First-principles data

formula	symmetry	experiment	functional	E$_{form}$ [eV per atom]
gallium monosulfide (GaS)	#160	GaS (P63/mmc): formation enthalpy -210 kJ/mol (298 K)	r2SCAN+D4	-0.8
PbMnSiO4	Pnma	-	PBE+U	-2.4